Relaxed structures from a DFT study of Ir on Zn's site in ZnO (P63mc)

They can include metastable forms and reference structures, such as a clean host or a free molecule. Learned potentials proposed many of the starting structures, and made any amorphous part.

A periodic cell (IrO36Zn35, charge +1, atomic moments summing to 1.8 μB), relaxed in r2SCAN with forces of up to 0.39 eV/Å left:
72
Lattice="9.7064 0 0 4.8532 8.406 0 0 0 10.4233" pbc="T T T"
Zn 3.263 1.853 0.036
Zn 6.431 1.881 0.029
Zn 11.327 4.7 0.035
Zn 12.934 7.427 0.029
Zn 7.925 4.727 0.061
Zn 6.441 7.296 0.064
O 9.79 1.913 1.834
O 3.272 1.862 2
O 6.482 1.876 1.994
O 4.832 4.655 1.952
O 8.054 4.676 2.013
O 11.338 4.699 1.999
O 6.462 7.433 2.017
O 9.71 7.471 1.961
O 12.957 7.472 1.994
Zn 1.66 0.907 2.534
Zn 8.133 0.957 2.469
Zn 9.706 3.781 2.533
Zn 4.885 0.914 2.619
Zn 3.227 3.728 2.614
Zn 6.431 3.734 2.617
Zn 4.834 6.499 2.62
Zn 8.111 6.545 2.623
Zn 11.325 6.569 2.62
O 8.126 0.954 4.513
O 1.641 0.927 4.561
O 4.882 0.934 4.589
O 3.237 3.735 4.581
O 6.465 3.742 4.582
O 9.714 3.756 4.559
O 4.857 6.527 4.584
O 8.12 6.553 4.588
O 11.342 6.561 4.59
Zn 9.741 1.886 4.87
Zn 3.272 1.876 5.194
Zn 6.5 1.878 5.189
Zn 4.851 4.667 5.226
Zn 8.072 4.687 5.182
Zn 11.352 4.695 5.193
Zn 6.48 7.445 5.184
Zn 9.729 7.483 5.238
Zn 12.967 7.49 5.19
O 3.265 1.86 7.168
O 6.514 1.863 7.164
O 4.832 4.657 7.196
O 8.057 4.674 7.152
O 11.335 4.698 7.166
O 6.46 7.441 7.154
O 9.711 7.471 7.207
O 12.963 7.511 7.165
Zn 1.744 0.847 7.802
Zn 4.892 0.936 7.812
Zn 3.213 3.721 7.81
Zn 6.453 3.728 7.806
Zn 9.696 3.889 7.8
Zn 4.84 6.524 7.806
Zn 8.086 6.534 7.807
Zn 11.35 6.566 7.812
Zn 8.07 0.923 7.868
O 9.802 1.924 7.98
O 1.751 0.711 9.839
O 4.852 0.931 9.783
O 3.168 3.696 9.783
O 6.413 3.723 9.78
O 9.584 3.953 9.836
O 4.814 6.493 9.78
O 8.086 6.534 9.774
O 11.321 6.536 9.783
O 8.003 0.882 9.861
Ir 9.898 1.966 10.119
Zn 4.781 4.628 10.404
Zn 9.701 7.468 10.408

A periodic cell (IrO36Zn35, charge +1), relaxed in r2SCAN with forces of up to 0.18 eV/Å left:
72
Lattice="9.7064 0 0 4.8532 8.406 0 0 0 10.4233" pbc="T T T"
Zn 11.433 4.735 0.06
Zn 7.949 4.751 0.07
Zn 6.393 7.321 0.059
Zn 13.035 7.33 0.059
O 9.716 1.977 1.785
O 3.236 1.827 1.964
O 6.49 1.833 1.96
O 4.851 4.603 1.964
O 8.047 4.7 2.021
O 11.363 4.697 2.015
O 6.435 7.437 2.019
O 12.981 7.444 2.017
O 9.71 7.463 1.963
Zn 1.577 0.928 2.474
Zn 8.144 0.936 2.478
Zn 9.704 3.81 2.538
Zn 4.864 0.919 2.605
Zn 3.237 3.68 2.615
Zn 6.463 3.685 2.618
Zn 4.853 6.446 2.637
Zn 8.091 6.577 2.629
Zn 11.327 6.574 2.626
O 1.602 0.945 4.52
O 8.12 0.95 4.522
O 4.865 0.936 4.585
O 3.235 3.709 4.585
O 6.476 3.715 4.587
O 9.709 3.792 4.571
O 4.86 6.501 4.603
O 8.099 6.581 4.597
O 11.338 6.577 4.595
Zn 9.717 1.92 4.87
Zn 3.238 1.844 5.2
Zn 6.488 1.852 5.204
Zn 4.855 4.634 5.224
Zn 8.053 4.713 5.18
Zn 11.369 4.71 5.181
Zn 6.456 7.481 5.189
Zn 9.723 7.486 5.247
Zn 12.974 7.486 5.189
O 3.214 1.837 7.186
O 6.513 1.84 7.19
O 4.849 4.62 7.194
O 8.03 4.735 7.153
O 11.379 4.736 7.155
O 6.428 7.498 7.164
O 9.713 7.475 7.219
O 12.991 7.507 7.167
Zn 9.704 4.007 7.748
Zn 4.862 0.945 7.821
Zn 3.218 3.711 7.812
Zn 6.481 3.716 7.812
Zn 4.854 6.489 7.804
Zn 8.053 6.594 7.819
Zn 11.369 6.596 7.822
Zn 1.644 0.898 7.862
Zn 8.096 0.915 7.853
O 9.726 2.047 7.942
O 4.871 0.928 9.797
O 3.191 3.638 9.786
O 6.505 3.642 9.786
O 9.677 4.108 9.81
O 4.857 6.352 9.771
O 8.064 6.573 9.789
O 11.369 6.567 9.796
O 1.522 0.75 9.882
O 8.24 0.773 9.883
Ir 9.742 2.158 10.055
Zn 3.185 1.771 10.417
Zn 6.555 1.779 10.413
Zn 4.846 4.499 10.415
Zn 9.712 7.45 10.41

A periodic cell (IrO70Zn69, charge +1, atomic moments summing to 1.8 μB), relaxed in r2SCAN with forces of up to 0.20 eV/Å left:
140
Lattice="9.7064 5.604 -5.2116 3.2355 11.208 5.2116 11.3242 -2.802 5.2116" pbc="T T T"
O 9.766 7.503 -3.45
O 11.328 4.642 -3.215
O 8.1 4.667 -3.233
Zn 11.33 6.535 -2.676
Zn 8.141 6.565 -2.722
Zn 6.471 3.743 -2.615
Zn 9.7 3.727 -2.596
O 8.106 6.548 -0.729
O 11.307 6.544 -0.696
O 9.704 9.32 -0.697
O 1.751 0.74 -0.601
O 6.463 3.739 -0.641
O 12.934 3.743 -0.626
O 16.16 3.733 -0.646
O 19.321 3.68 -0.59
O 9.699 3.75 -0.63
O 14.542 6.536 -0.639
O 12.95 9.343 -0.617
O 11.318 12.124 -0.64
Zn 3.282 1.867 0.019
Zn 6.479 1.876 -0.009
Zn 9.679 1.893 -0.023
Zn 12.971 1.888 0.003
Zn 4.848 4.665 -0.005
Zn 8.074 4.699 -0.041
Zn 11.316 4.692 -0.021
Zn 14.554 4.675 -0.008
Zn 17.751 4.686 0.011
Zn 6.489 7.443 -0.041
Zn 9.699 7.466 -0.032
Zn 12.917 7.463 -0.034
Zn 16.14 7.477 -0.006
Zn 8.104 10.253 -0.022
Zn 11.306 10.253 -0.034
Zn 14.561 10.272 0.025
Zn 12.931 13.037 -0.004
O 9.676 1.89 1.948
O 8.074 4.681 1.939
O 6.474 7.452 1.94
O 9.704 7.469 1.944
O 4.861 -0.935 1.96
O 3.252 1.876 1.981
O 6.469 1.874 1.967
O 12.961 1.886 1.974
O 16.179 1.866 1.96
O 1.635 4.677 1.981
O 4.853 4.669 1.967
O 11.325 4.676 1.957
O 14.572 4.673 1.967
O 17.8 4.676 1.978
O 12.933 7.463 1.952
O 16.174 7.47 1.974
O 19.393 7.486 1.998
O 8.094 10.27 1.956
O 11.312 10.268 1.951
O 14.573 10.282 2.033
O 17.808 10.284 1.974
O 9.717 13.082 1.967
O 12.94 13.071 1.975
O 16.194 13.08 1.976
Zn 21.033 6.54 2.535
Zn 4.862 0.929 2.597
Zn 8.079 0.941 2.599
Zn 14.57 0.938 2.606
Zn 11.309 1.075 2.579
Zn 3.249 3.741 2.614
Zn 6.47 3.744 2.593
Zn 16.185 3.729 2.595
Zn 9.692 3.767 2.572
Zn 12.95 3.762 2.595
Zn 4.861 6.531 2.595
Zn 8.09 6.538 2.587
Zn 11.316 6.54 2.597
Zn 14.55 6.537 2.589
Zn 17.786 6.531 2.614
Zn 6.491 9.31 2.572
Zn 9.704 9.33 2.595
Zn 12.914 9.322 2.554
Zn 16.219 9.325 2.582
Zn 19.427 9.357 2.618
Zn 8.117 12.134 2.595
Zn 11.321 12.13 2.59
Zn 14.569 12.184 2.585
Zn 17.816 12.151 2.601
Zn 16.201 14.946 2.617
O 8.051 0.937 4.574
O 14.541 0.921 4.58
O 11.224 1.146 4.61
O 6.463 3.742 4.583
O 16.177 3.725 4.57
O 9.685 3.78 4.552
O 12.945 3.754 4.571
O 4.857 6.525 4.584
O 8.097 6.542 4.563
O 11.329 6.545 4.571
O 14.558 6.538 4.567
O 17.804 6.522 4.581
O 3.221 9.302 4.574
O 6.499 9.296 4.552
O 9.716 9.339 4.57
O 12.941 9.339 4.58
O 16.197 9.331 4.606
O 19.417 9.328 4.586
O 8.106 12.133 4.571
O 11.324 12.139 4.567
O 17.797 12.14 4.576
O 21.026 12.122 4.565
O 14.563 12.162 4.609
Ir 11.492 -0.83 4.877
Zn 14.569 10.279 4.878
Zn 12.965 1.907 5.23
Zn 8.072 4.689 5.205
Zn 11.318 4.673 5.196
Zn 14.572 4.671 5.203
Zn 6.481 7.444 5.209
Zn 16.186 7.434 5.188
Zn 9.709 7.472 5.2
Zn 12.947 7.46 5.205
Zn 8.089 10.265 5.196
Zn 11.316 10.283 5.205
Zn 17.827 10.285 5.215
Zn 21.037 10.26 5.204
Zn 22.643 13.026 5.225
Zn 19.424 13.075 5.196
Zn 9.57 1.959 5.257
Zn 4.864 10.106 5.255
O 11.329 4.674 7.173
O 14.566 4.663 7.179
O 16.182 7.433 7.16
O 9.721 7.478 7.176
O 12.962 7.484 7.178
O 11.345 10.283 7.178
O 17.821 10.279 7.186
Zn 12.944 3.742 7.808
Zn 11.335 6.54 7.802
Zn 14.562 6.523 7.811
Zn 9.714 9.345 7.803
Zn 12.907 9.318 7.843
Zn 16.294 9.253 7.789
O 14.634 10.314 7.948

A periodic cell (IrO36Zn35, charge +1, atomic moments summing to 1.8 μB), relaxed in r2SCAN with forces of up to 0.28 eV/Å left:
72
Lattice="9.7064 0 0 4.8532 8.406 0 0 0 10.4233" pbc="T T T"
Ir 9.46 1.537 0.042
Zn 6.341 1.913 0.001
Zn 11.302 4.613 0.004
Zn 12.907 7.346 0.015
Zn 6.471 7.415 0.04
Zn 9.7 7.451 0.005
Zn 3.248 1.919 0.056
O 3.314 1.866 2.007
O 6.544 1.854 1.957
O 9.882 1.878 1.977
O 8.125 4.646 1.968
O 4.886 4.658 1.968
O 11.373 4.668 1.973
O 6.512 7.442 1.998
O 9.736 7.459 1.977
O 12.975 7.462 1.978
Zn 4.917 0.908 2.62
Zn 8.145 0.913 2.607
Zn 3.269 3.735 2.628
Zn 6.5 3.732 2.607
Zn 9.755 3.775 2.609
Zn 4.889 6.516 2.618
Zn 8.131 6.506 2.623
Zn 11.346 6.525 2.615
Zn 1.761 0.87 2.653
O 1.66 0.92 4.605
O 4.871 0.927 4.586
O 8.129 0.935 4.567
O 3.257 3.731 4.598
O 6.498 3.743 4.573
O 9.732 3.718 4.571
O 4.891 6.539 4.586
O 8.111 6.529 4.594
O 11.337 6.527 4.583
Zn 3.27 1.873 5.247
Zn 6.487 1.878 5.168
Zn 9.759 1.864 5.211
Zn 4.879 4.67 5.208
Zn 8.122 4.661 5.215
Zn 11.343 4.664 5.225
Zn 12.964 7.449 5.178
Zn 9.728 7.468 5.225
Zn 6.504 7.462 5.25
O 6.418 1.873 7.146
O 9.692 1.832 7.196
O 3.207 1.854 7.228
O 11.302 4.641 7.199
O 4.845 4.662 7.183
O 8.09 4.651 7.192
O 12.925 7.426 7.158
O 6.469 7.48 7.235
O 9.7 7.462 7.2
Zn 8.026 0.901 7.61
Zn 1.604 0.932 7.847
Zn 4.83 0.916 7.819
Zn 3.23 3.734 7.815
Zn 6.46 3.73 7.796
Zn 9.692 3.704 7.828
Zn 4.843 6.523 7.8
Zn 8.088 6.516 7.817
Zn 11.304 6.508 7.815
O 7.841 0.82 9.621
O 4.79 0.919 9.802
O 3.237 3.739 9.791
O 6.464 3.738 9.777
O 9.683 3.676 9.808
O 4.851 6.537 9.781
O 8.079 6.529 9.795
O 11.289 6.479 9.794
O 1.59 0.962 9.909
Zn 4.851 4.672 10.419
Zn 8.086 4.66 10.418

A periodic cell (IrO36Zn35, charge +1, net moment 2 μB), relaxed in HSE06 with forces of up to 0.29 eV/Å left:
72
Lattice="9.7064 0 0 4.8532 8.406 0 0 0 10.4233" pbc="T T T"
Zn 3.273 1.856 0.032
Zn 6.43 1.879 0.023
Zn 11.335 4.707 0.032
Zn 12.933 7.428 0.022
Zn 7.942 4.72 0.063
Zn 6.442 7.315 0.064
O 9.777 1.906 1.798
O 3.267 1.865 1.995
O 6.479 1.878 1.991
O 4.838 4.659 1.961
O 8.058 4.678 2.018
O 11.34 4.694 1.995
O 6.465 7.436 2.019
O 9.711 7.471 1.962
O 12.958 7.469 1.991
Zn 1.652 0.912 2.521
Zn 8.128 0.953 2.467
Zn 9.708 3.772 2.521
Zn 4.88 0.918 2.616
Zn 3.233 3.731 2.614
Zn 6.438 3.736 2.625
Zn 4.839 6.505 2.625
Zn 8.113 6.548 2.628
Zn 11.326 6.565 2.616
O 8.125 0.953 4.514
O 1.637 0.93 4.553
O 4.88 0.931 4.588
O 3.235 3.733 4.586
O 6.466 3.739 4.593
O 9.715 3.751 4.552
O 4.855 6.529 4.593
O 8.112 6.549 4.594
O 11.337 6.559 4.588
Zn 9.737 1.884 4.857
Zn 3.271 1.871 5.191
Zn 6.496 1.871 5.188
Zn 4.849 4.665 5.227
Zn 8.076 4.683 5.184
Zn 11.346 4.696 5.19
Zn 6.478 7.451 5.184
Zn 9.723 7.48 5.23
Zn 12.959 7.49 5.188
O 3.259 1.859 7.168
O 6.515 1.867 7.166
O 4.836 4.658 7.199
O 8.067 4.673 7.159
O 11.331 4.692 7.168
O 6.465 7.449 7.159
O 9.711 7.472 7.202
O 12.965 7.507 7.166
Zn 1.74 0.851 7.814
Zn 4.89 0.939 7.805
Zn 3.216 3.722 7.808
Zn 6.46 3.732 7.807
Zn 9.698 3.881 7.814
Zn 4.846 6.527 7.806
Zn 8.089 6.536 7.809
Zn 11.35 6.564 7.805
Zn 8.066 0.919 7.869
O 9.794 1.917 8.009
O 4.851 0.928 9.778
O 3.175 3.699 9.786
O 6.421 3.725 9.784
O 4.821 6.497 9.784
O 8.081 6.531 9.781
O 11.319 6.537 9.778
O 1.736 0.741 9.852
O 8.004 0.883 9.857
O 9.602 3.931 9.85
Ir 9.872 1.954 10.112
Zn 4.791 4.632 10.409
Zn 9.698 7.466 10.405

A periodic cell (IrO36Zn35, charge +1), relaxed in HSE06:
72
Lattice="9.7064 0 0 4.8532 8.406 0 0 0 10.4233" pbc="T T T"
Zn 7.956 4.748 0.069
Zn 11.438 4.739 0.057
Zn 6.399 7.323 0.059
Zn 13.029 7.335 0.057
O 9.716 1.978 1.773
O 3.236 1.839 1.963
O 6.485 1.84 1.963
O 4.854 4.614 1.967
O 8.049 4.702 2.021
O 11.364 4.701 2.012
O 6.44 7.443 2.02
O 12.98 7.447 2.017
O 9.711 7.464 1.967
Zn 1.582 0.936 2.468
Zn 8.139 0.94 2.47
Zn 9.707 3.812 2.527
Zn 4.86 0.921 2.6
Zn 3.24 3.695 2.614
Zn 6.464 3.695 2.617
Zn 4.855 6.46 2.641
Zn 8.092 6.576 2.632
Zn 11.329 6.574 2.628
O 1.605 0.946 4.519
O 8.121 0.949 4.52
O 4.863 0.938 4.583
O 3.237 3.715 4.586
O 6.479 3.716 4.589
O 9.711 3.784 4.561
O 4.86 6.506 4.607
O 8.095 6.574 4.599
O 11.335 6.573 4.597
Zn 9.718 1.914 4.848
Zn 3.239 1.851 5.2
Zn 6.488 1.852 5.202
Zn 4.858 4.638 5.224
Zn 8.061 4.706 5.179
Zn 11.363 4.705 5.18
Zn 6.459 7.482 5.187
Zn 9.716 7.486 5.233
Zn 12.97 7.484 5.188
O 3.212 1.835 7.188
O 6.513 1.837 7.19
O 4.853 4.623 7.195
O 8.043 4.724 7.155
O 11.37 4.723 7.157
O 6.434 7.497 7.166
O 9.712 7.473 7.209
O 12.988 7.503 7.168
Zn 4.862 0.939 7.814
Zn 3.222 3.711 7.806
Zn 6.484 3.714 7.808
Zn 9.704 3.99 7.775
Zn 4.857 6.493 7.804
Zn 8.059 6.586 7.813
Zn 11.363 6.587 7.812
Zn 1.644 0.895 7.868
Zn 8.088 0.905 7.863
O 9.722 2.035 7.975
O 4.865 0.924 9.794
O 3.197 3.644 9.785
O 6.504 3.648 9.786
O 9.684 4.077 9.835
O 4.857 6.364 9.776
O 8.066 6.567 9.787
O 11.366 6.565 9.789
O 1.51 0.755 9.887
O 8.236 0.778 9.889
Ir 9.728 2.139 10.054
Zn 3.187 1.779 10.417
Zn 6.538 1.788 10.418
Zn 4.849 4.511 10.416
Zn 9.713 7.449 10.412

A periodic cell (IrO36Zn35, charge +1, net moment 2 μB), relaxed in DD-RSH-CAM with forces of up to 0.27 eV/Å left:
72
Lattice="9.7064 0 0 4.8532 8.406 0 0 0 10.4233" pbc="T T T"
Zn 3.287 1.866 0.03
Zn 6.426 1.882 0.021
Zn 11.347 4.712 0.028
Zn 12.933 7.426 0.02
Zn 7.967 4.718 0.051
Zn 6.454 7.34 0.051
O 9.764 1.894 1.81
O 3.267 1.87 1.993
O 6.471 1.879 1.99
O 4.843 4.661 1.963
O 8.058 4.679 2.01
O 11.344 4.692 1.992
O 6.466 7.436 2.01
O 9.71 7.471 1.965
O 12.955 7.462 1.989
Zn 1.658 0.909 2.508
Zn 8.106 0.941 2.47
Zn 9.709 3.776 2.505
Zn 4.874 0.919 2.617
Zn 3.239 3.735 2.614
Zn 6.444 3.738 2.623
Zn 4.844 6.508 2.623
Zn 8.108 6.546 2.625
Zn 11.324 6.559 2.616
O 1.634 0.931 4.538
O 8.116 0.947 4.512
O 9.714 3.748 4.536
O 4.874 0.932 4.59
O 3.238 3.735 4.587
O 6.47 3.739 4.593
O 4.856 6.532 4.593
O 8.108 6.547 4.592
O 11.335 6.554 4.589
Zn 9.731 1.88 4.828
Zn 3.261 1.871 5.191
Zn 6.49 1.871 5.19
Zn 4.852 4.667 5.225
Zn 8.082 4.68 5.187
Zn 11.341 4.688 5.191
Zn 6.478 7.457 5.187
Zn 9.719 7.477 5.225
Zn 12.956 7.484 5.19
O 3.25 1.859 7.17
O 6.509 1.865 7.17
O 4.842 4.66 7.198
O 8.081 4.668 7.164
O 11.325 4.682 7.17
O 6.468 7.46 7.164
O 9.712 7.472 7.197
O 12.961 7.503 7.17
Zn 1.733 0.859 7.84
Zn 4.881 0.937 7.799
Zn 3.221 3.726 7.804
Zn 6.466 3.732 7.803
Zn 9.702 3.865 7.843
Zn 4.849 6.53 7.803
Zn 8.091 6.535 7.803
Zn 11.344 6.556 7.799
Zn 8.052 0.91 7.883
O 9.78 1.903 8.042
O 4.852 0.928 9.776
O 3.191 3.709 9.787
O 6.434 3.728 9.784
O 4.83 6.508 9.784
O 8.082 6.534 9.777
O 11.321 6.537 9.776
O 1.727 0.778 9.867
O 7.998 0.882 9.865
O 9.625 3.907 9.866
Ir 9.846 1.954 10.126
Zn 4.81 4.643 10.408
Zn 9.7 7.466 10.403

A periodic cell (IrO36Zn35, charge +1), relaxed in DD-RSH-CAM with forces of up to 0.16 eV/Å left:
72
Lattice="9.7064 0 0 4.8532 8.406 0 0 0 10.4233" pbc="T T T"
Zn 6.52 1.801 -0.001
Zn 11.43 4.747 0.053
Zn 7.967 4.75 0.063
Zn 6.408 7.331 0.054
Zn 13.02 7.346 0.05
O 9.716 1.968 1.781
O 3.24 1.845 1.965
O 6.481 1.847 1.965
O 4.854 4.621 1.968
O 8.05 4.702 2.015
O 11.364 4.702 2.008
O 6.444 7.44 2.016
O 12.976 7.446 2.012
O 9.711 7.466 1.969
Zn 1.593 0.932 2.464
Zn 8.128 0.936 2.466
Zn 9.707 3.811 2.514
Zn 4.86 0.921 2.603
Zn 3.242 3.703 2.614
Zn 6.463 3.704 2.617
Zn 4.855 6.469 2.638
Zn 8.093 6.571 2.631
Zn 11.33 6.571 2.629
O 1.608 0.944 4.513
O 8.117 0.947 4.515
O 9.712 3.777 4.548
O 4.863 0.938 4.586
O 3.237 3.718 4.589
O 6.478 3.718 4.591
O 4.859 6.511 4.605
O 8.095 6.567 4.599
O 11.335 6.567 4.598
Zn 9.717 1.908 4.823
Zn 3.237 1.853 5.199
Zn 6.488 1.854 5.2
Zn 4.857 4.643 5.223
Zn 8.068 4.699 5.181
Zn 11.356 4.699 5.182
Zn 6.462 7.481 5.186
Zn 9.715 7.484 5.229
Zn 12.967 7.483 5.187
O 3.21 1.836 7.19
O 6.514 1.838 7.192
O 4.853 4.626 7.196
O 8.055 4.714 7.16
O 11.359 4.715 7.161
O 6.439 7.494 7.167
O 9.712 7.473 7.205
O 12.984 7.501 7.17
Zn 4.862 0.937 7.808
Zn 3.222 3.713 7.805
Zn 6.484 3.716 7.805
Zn 9.705 3.969 7.806
Zn 4.857 6.498 7.803
Zn 8.064 6.578 7.807
Zn 11.359 6.58 7.805
Zn 1.649 0.889 7.878
Zn 8.082 0.9 7.874
O 9.722 2.018 7.998
O 4.865 0.923 9.789
O 3.197 3.654 9.787
O 6.501 3.659 9.787
O 4.856 6.382 9.778
O 8.067 6.566 9.784
O 11.363 6.568 9.785
O 1.525 0.76 9.891
O 8.222 0.789 9.893
O 9.686 4.058 9.853
Ir 9.734 2.109 10.062
Zn 3.204 1.791 10.422
Zn 4.848 4.531 10.413
Zn 9.712 7.451 10.41

A periodic cell (IrO36Zn35, charge +1), relaxed in DD-RSH-CAM with forces of up to 0.36 eV/Å left:
72
Lattice="9.7064 0 0 4.8532 8.406 0 0 0 10.4233" pbc="T T T"
Zn 3.259 1.831 0.013
Zn 6.462 1.833 0.013
Zn 11.421 4.732 0.048
Zn 6.443 7.355 0.045
Zn 12.982 7.359 0.043
Zn 7.992 4.736 0.051
O 9.713 1.939 1.794
O 3.249 1.856 1.979
O 6.469 1.857 1.978
O 4.855 4.633 1.966
O 8.056 4.694 2.009
O 11.361 4.693 2.006
O 6.451 7.444 2.008
O 12.97 7.445 2.006
O 9.711 7.464 1.967
Zn 1.611 0.928 2.472
Zn 8.106 0.929 2.471
Zn 9.708 3.8 2.513
Zn 4.859 0.916 2.611
Zn 3.246 3.714 2.619
Zn 6.462 3.715 2.62
Zn 4.856 6.48 2.633
Zn 8.095 6.564 2.627
Zn 11.327 6.564 2.625
O 1.611 0.943 4.517
O 8.114 0.945 4.516
O 9.712 3.772 4.546
O 4.862 0.935 4.589
O 3.237 3.724 4.591
O 6.48 3.725 4.592
O 4.86 6.514 4.601
O 8.095 6.564 4.595
O 11.334 6.564 4.594
Zn 9.717 1.903 4.813
Zn 3.24 1.858 5.194
Zn 6.485 1.859 5.194
Zn 4.858 4.647 5.225
Zn 8.072 4.698 5.186
Zn 11.352 4.698 5.186
Zn 6.464 7.478 5.187
Zn 9.715 7.48 5.224
Zn 12.965 7.48 5.186
O 3.219 1.847 7.179
O 6.503 1.849 7.179
O 4.855 4.639 7.199
O 8.07 4.7 7.164
O 11.347 4.7 7.164
O 6.447 7.493 7.167
O 9.711 7.471 7.198
O 12.975 7.496 7.166
Zn 4.861 0.936 7.801
Zn 3.225 3.719 7.804
Zn 6.484 3.721 7.805
Zn 9.708 3.927 7.825
Zn 4.857 6.51 7.803
Zn 8.071 6.569 7.803
Zn 11.352 6.57 7.803
Zn 1.671 0.891 7.873
Zn 8.051 0.894 7.872
O 9.715 1.97 8.029
O 4.861 0.921 9.779
O 3.218 3.683 9.787
O 6.492 3.685 9.788
O 4.859 6.444 9.783
O 11.346 6.549 9.779
O 8.081 6.55 9.778
O 1.655 0.793 9.882
O 8.073 0.802 9.882
O 9.701 3.996 9.865
Ir 9.725 2.032 10.087
Zn 4.854 4.584 10.411
Zn 9.713 7.454 10.405

A periodic cell (IrO36Zn35, charge +2, net moment 1 μB), relaxed in DD-RSH-CAM with forces of up to 0.11 eV/Å left:
72
Lattice="9.7064 0 0 4.8532 8.406 0 0 0 10.4233" pbc="T T T"
Zn 3.293 1.859 0.031
Zn 6.43 1.884 0.034
Zn 7.966 4.758 0.063
Zn 11.411 4.758 0.052
Zn 6.444 7.332 0.059
Zn 12.98 7.361 0.053
O 9.724 1.923 1.753
O 3.248 1.863 1.976
O 6.472 1.868 1.977
O 4.846 4.649 1.955
O 8.055 4.694 2.004
O 11.348 4.696 1.994
O 6.457 7.445 2.002
O 9.709 7.474 1.969
O 12.96 7.457 1.995
Zn 1.63 0.918 2.498
Zn 8.094 0.93 2.495
Zn 9.703 3.8 2.516
Zn 4.861 0.921 2.625
Zn 3.243 3.729 2.622
Zn 6.45 3.734 2.627
Zn 4.851 6.494 2.634
Zn 8.101 6.561 2.637
Zn 11.319 6.564 2.633
O 1.616 0.941 4.524
O 8.11 0.948 4.522
O 9.709 3.76 4.537
O 4.863 0.939 4.595
O 3.233 3.731 4.59
O 6.471 3.734 4.593
O 4.856 6.527 4.598
O 8.097 6.558 4.6
O 11.331 6.56 4.599
Zn 9.719 1.894 4.805
Zn 3.246 1.869 5.19
Zn 6.479 1.872 5.19
Zn 4.852 4.66 5.22
Zn 8.073 4.692 5.181
Zn 11.344 4.694 5.184
Zn 6.468 7.469 5.182
Zn 9.713 7.482 5.222
Zn 12.957 7.477 5.185
O 3.222 1.853 7.184
O 6.507 1.859 7.185
O 4.846 4.65 7.198
O 8.074 4.687 7.168
O 11.332 4.691 7.174
O 6.453 7.484 7.17
O 9.711 7.476 7.2
O 12.969 7.501 7.176
Zn 1.687 0.879 7.816
Zn 4.865 0.938 7.787
Zn 8.056 0.905 7.811
Zn 3.225 3.727 7.796
Zn 6.47 3.734 7.796
Zn 9.701 3.904 7.798
Zn 4.855 6.515 7.794
Zn 8.081 6.559 7.79
Zn 11.342 6.566 7.789
O 9.733 1.945 8.057
O 4.869 0.933 9.778
O 3.188 3.69 9.786
O 6.482 3.708 9.784
O 4.851 6.473 9.778
O 8.083 6.56 9.776
O 11.345 6.568 9.778
O 1.573 0.825 9.897
O 8.181 0.888 9.902
O 9.666 3.885 9.891
Ir 9.739 1.973 10.102
Zn 4.834 4.608 10.406
Zn 9.709 7.468 10.42
